DFT results

With GGA-PBEsol, we obtain for Cs2PdH2 [I4/mmm, no. 139] a harmonic average of the effective mass of holes over crystal directions of 0.988 m_0, a C11 of 25.95 GPa, a C12 of 13.18 GPa, a C13 of 4.74 GPa and a C33 of 31.65 GPa.
Calculations on LaYAgZn [F-43m, no. 216] with SOGGA yield a bulk modulus of 63 GPa.
Calculations on WMoRhAl9 [P312, no. 149] with HSE06 yield a calculated band gap of 0.00 eV.
With r2SCAN+rVV10, we obtain for CsKPb2O3 [C2] an effective mass of electrons of 0.52 m_0.
Calculations on NiCu3Ag2 [P-3m1, no. 164] with PET-OMAD-S (machine-learned potential) yield a frequency of the lowest Γ-point optical mode (negative values denote imaginary frequencies) of 50.36 cm^-1.
Calculations on Cs3AgO [P63/mmc, no. 194] with GGA-PBEsol (remark: doubtful: two programs disagree under PBEsol) yield a harmonic average of the effective mass of holes over crystal directions of 0.931 m_0.
With r2SCAN+D3(BJ), we obtain for TeSe2 [C2, no. 5] (+1.6% axial strain along [010] at fixed cross-section) (remark: without LO-TO splitting) a highest Γ-point phonon frequency of 198 cm^-1.
With HSE06, we obtain for Bi4Al3GaO12 [P-1] (on the lattice of Y4Al3GaO12) a calculated direct gap Eg,dir of 3.957 eV.
Calculations on C54 TiGe2 [Fddd] (+1% biaxial strain in the (001) plane) with GGA-PBEsol yield a DOS within ~0.2 eV of EF of 0.357 states/eV per atom, a strain energy per atom of 2.179 meV atom⁻¹ and a mean in-plane stress (negative in compression) of 2.307 GPa.
Calculations on In2O3 [Pbcn] (+1.5% uniaxial strain along [010]) with r²SCAN yield a lattice parameter a of 7.928 Å, a lattice parameter b of 5.599 Å, a c of 5.592 Å, a density ρ of 7.430 g cm⁻³, an average nearest-neighbour interatomic distance of 2.144 Å and a min. O–1NN distance of 2.138 Å. When In2O3 (Pbcn) is measured, a = 7.929, b = 5.482, c = 5.59 Å (powder, on the paper's own axes). When unstrained In2O3 (cubic, Ia-3) is measured, the density is 7.18 g/cm³ (298 K).
Calculations on La4Ti4SiGeO18 [Cm, no. 8] with optB88-vdW (remark: doubtful: it includes the strain energy of another functional's geometry) yield an enthalpy of formation of -3.43 eV atom⁻¹.
With GGA-PBEsol, we obtain for Mg2Zn3S4Te [R3m, no. 160] a volume of 22.2 Å³/atom.
With r2SCAN0+SOC, we obtain for ZnSc2ZrN4 [I-4] a calculated direct gap Eg,dir of 4.925 eV.
With HSE06, we obtain for Ni2AuSi [P4/mmm, no. 123] a C13 of 190.9 GPa, a C33 of 241.9 GPa, a C44 of 103.2 GPa, a Poisson's ratio (Voigt–Reuss–Hill average) of 0.377, an aggregate compressional wave velocity VP of 4.856 km/s and a shear sound speed (polycrystalline) of 2.161 km/s.
Calculations on SnC6Si [P3m1, no. 156] with r²SCAN yield a volume of 9.4 Å³/atom.
With mBEEF, we obtain for ZrSi2 [P6222, no. 180] a DOS within ~0.2 eV of EF of 0.410 states/eV per atom and a relative energy vs. the Cmcm polymorph of 158.1 meV atom⁻¹.